At the DFT-r2SCAN level, ordered Cd<sub>0.5</sub>Mg<sub>0.5</sub>S (Pmn2<sub>1</sub>) shows an E<sub>f</sub> of -1.24 eV/atom.
According to DFT (LDA), Ni2CuIn (Pmmm) has an E<sub>f</sub> of -0.06 eV/atom.
At the HSE06+D3(BJ) level, Ti<sub>3</sub>S<sub>5</sub>O (P31m) shows an E<sub>f</sub> of -1.80 eV/atom.
According to DFT-r2SCAN, ordered Mg<sub>0.5</sub>Zn<sub>0.25</sub>Hg<sub>0.25</sub>S (P-42m) has an E<sub>f</sub> of -1.13 eV/atom.
Measurements on HfPd (Cmcm) find a formation enthalpy of -134.8 kJ/mol (high-temperature mixing calorimetry at 1400 K). At the PET-OMAD-S (machine-learned potential) level, HfPd (Pmma) (remark: doubtful: it relaxed to a cell whose proportions differ from the given one's by over 8%) shows an E<sub>f</sub> of -0.64 eV/atom.
At the DFT-HSE06 level, Cs<sub>2</sub>MgPbSe<sub>4</sub> (I-42m) shows an E<sub>f</sub> of -0.98 eV/atom.
At the MS0 level, BaPtZn<sub>2</sub>Sn (I4mm) shows an E<sub>f</sub> of -0.53 eV/atom.
According to DFT-PBEsol, InSbS<sub>4</sub> (C2/m) has an E<sub>f</sub> of -0.30 eV/atom.
At the PET-MAD-S 1.6 (machine-learned potential) level, Zr<sub>3</sub>Ag<sub>2</sub>AuAl<sub>3</sub> (P-62m) shows an E<sub>f</sub> of -0.37 eV/atom.
At the DFT-r2SCAN level, ZrPd<sub>2</sub>In (P6<sub>3</sub>/mmc) shows an E<sub>f</sub> of -0.70 eV/atom.
At the MACE-MPA-0 (machine-learned potential) level, SrPdSb (P-6m2) shows an E<sub>f</sub> of -0.91 eV/atom.
According to DFT-PBEsol, LiZrPtIn (F-43m) has an E<sub>f</sub> of -0.80 eV/atom.
According to rMS-RPBEl, CsAgH<sub>4</sub>N<sub>2</sub> (Pm) (remark: doubtful: it includes the strain energy of another functional's geometry) has an E<sub>f</sub> of 0.13 eV/atom.
At the vdW-DF-cx level, LiGaSnS<sub>4</sub> (I-4) (remark: doubtful: it includes the strain energy of another functional's geometry) shows an E<sub>f</sub> of -0.81 eV/atom.
According to OFR2, Ca2Au3Ga (Pmm2) has an E<sub>f</sub> of -0.70 eV/atom.
According to DFT-PBEsol, ordered CuGa<sub>0.5</sub>Al<sub>0.5</sub> (C2/m) has an E<sub>f</sub> of -0.08 eV/atom.
According to r2SCAN+rVV10, SiSbH (R3m) has an E<sub>f</sub> of 0.16 eV/atom.
According to DFT-PBEsol, Zr2O (P42/mnm) has an E<sub>f</sub> of -1.88 eV/atom.
According to DFT-HSE06, HfV3C2N2 (Pmmm) (remark: doubtful: it includes the strain energy of another functional's geometry) has an E<sub>f</sub> of -0.87 eV/atom.
According to PET-OMat-S (machine-learned potential), Al<sub>3</sub>BN<sub>2</sub>As<sub>2</sub> (Cm) has an E<sub>f</sub> of -0.54 eV/atom.
According to HSE06+D3(BJ), SnPtS2Te2 (P3m1) has an E<sub>f</sub> of -0.48 eV/atom.
According to DFT-r2SCAN, HfAlSi (P-62m) has an E<sub>f</sub> of -0.48 eV/atom.
At the DFT-r2SCAN level, Ti2TaAu (Ama2) shows an E<sub>f</sub> of -0.31 eV/atom.
At the DFT-HSE06 level, SiGe3O8 (P1) shows an E<sub>f</sub> of -1.98 eV/atom.